Computed values

LaScO3 (I4/mcm) was studied in SevenNet-0 (machine-learned potential), where its average volume per atom equals 13.4 Å³/atom. When LaScO3 (Pnma) is measured, the volume is 13.31 Å³/atom (diffraction).

Within MACE-MPA-0 (machine-learned potential), Be2Ge (Fm-3m) (+2.25% biaxial strain in the (110) plane, other dimensions held) (remark: without LO-TO splitting) is found to have an ω_max(Γ) of 371 cm⁻¹.

Within GGA-PBE, Ti3Co3GeSi2 (No. 189) is found to have an a-axis lattice constant of 6.050 angstrom, a lattice constant c of 3.775 angstrom, a mass per unit volume of 6.233 g cm⁻³, a mean nearest-neighbour (NN) spacing of 2.421 angstrom, a min. Ge–1NN distance of 2.412 angstrom and a longest Ge–neighbour distance in the first coordination sphere of 2.668 angstrom.

GaAlCO (P3m1) was studied in MACE-MPA-0 (machine-learned potential) (remark: doubtful: it relaxed to a cell whose proportions differ from the given one's by over 8%), where its elastic stiffness coefficient c44 equals 39.77 GPa, its Poisson's ratio (Voigt–Reuss–Hill average) equals 0.314, its longitudinal acoustic velocity (polycrystalline average) equals 6.444 km s⁻¹, its polycrystalline shear wave velocity equals 3.358 km s⁻¹ and its elastic Debye temperature θD equals 484.9 K.

Within GGA-PBEsol, InYAlN3 (No. 4) is found to have a lowest optical-branch frequency at the BZ center (negative for an imaginary mode) of 114.4 cm⁻¹.

Within r²SCAN, CSiO4 (I41md) (+1.2% uniaxial strain along [110]) is found to have an a-axis lattice constant of 5.506 angstrom, a lattice constant c of 7.509 angstrom, a mass per unit volume of 3.038 g cm⁻³, a mean nearest-neighbour (NN) spacing of 1.412 angstrom, a min. C–1NN distance of 1.160 angstrom and a longest C–neighbour distance in the first coordination sphere of 1.160 angstrom.

ordered Nb0.5Ta0.5Al3 (No. 12) (+1% biaxial strain parallel to (001)) was studied in r²SCAN+rVV10, where its near-Fermi-level density of states (DOS, window half-width ≈ 0.2 eV) equals 0.125 states/eV per atom.

Within GGA-PBEsol, ScPtZn (No. 63) is found to have a near-Fermi-level density of states (DOS, window half-width ≈ 0.2 eV) of 0.494 states/eV per atom.

Within AM05, an atomically thin sheet of MnBi2S4 (biaxial strain ε∥ = +0.5%) is found to have an ionisation energy of 5.43 eV.

WS2 (tungsten disulphide) (No. 194) ([11-20] axis strained uniaxially by +3%) was studied in PBE0 (remark: doubtful: it includes the strain energy of another functional's geometry), where its elastic strain energy equals 13.12 meV/atom.

GdFe4Al8 (I4/mmm) (-1.6% biaxial strain in the (001) plane) was studied in GGA-PBEsol, where its relative change in the (001) interplanar spacing equals 0.662 %.

Within GGA-PBE, YCoC2 (No. 38) is found to have an a-axis lattice constant of 3.581 angstrom, a cell parameter along the b axis of 4.506 angstrom, a lattice constant c of 5.978 angstrom, a mass per unit volume of 5.918 g cm⁻³ and a mean nearest-neighbour (NN) spacing of 1.833 angstrom. Experiment gives YCoC2 (Amm2) a = 3.54, b = 4.52, c = 6.03 Å (on the paper's own axes).